DFT results

compound & symmetry & method & enthalpy of formation [eV atom⁻¹] & lab value \\
\hline
Sm2FeIr3 & R-3m & DFT-r2SCAN & -0.72 & - \\
tetragonal CuHgSe2 & No. 122 & r2SCAN+rVV10 & -0.18 & - \\
Tl2ZnTe2 & C2/c & r2SCAN+rVV10 & -0.37 & - \\
monoclinic Co2Mg3O7 & No. 13 & DFT-r2SCAN & -1.89 & - \\
tetragonal PtSe & No. 131 & DFT-r2SCAN & -0.38 & - \\
tetragonal Al5Ni2Zr & No. 139 & DFT-r2SCAN & -0.62 & - \\
tetragonal GaN4PZn2 & No. 82 & DFT-HSE06 & -0.51 & - \\
rhombohedral As4CdGa4S & No. 160 & DFT-r2SCAN & -0.52 & - \\
BaLaCuSe3 & Pnma & DFT-r2SCAN & -1.88 & - \\
breithauptite (NiSb) & P63/mmc & r2SCAN+rVV10 & -0.27 & formation enthalpy -20 kcal/mol (298 K) \\
orthorhombic Hf2O5Pb & No. 65 & DFT-r2SCAN & -3.05 & - \\
Ba7Sr8YO2(O2)15 & P1 & DFT-r2SCAN & -2.11 & - \\
triclinic B11CuO54S12 & No. 1 & r2SCAN+rVV10 & -1.70 & - \\
cubic BC3Hf4 & No. 221 & DFT-r2SCAN & -0.93 & - \\
full-Heusler MnNi2Sn & - & DFT-r2SCAN & -0.23 & formation enthalpy -118.8 kJ/mol (298 K, direct reaction calorimetry) \\
PuCoSi2 & P21/m & DFT-r2SCAN & -0.66 & - \\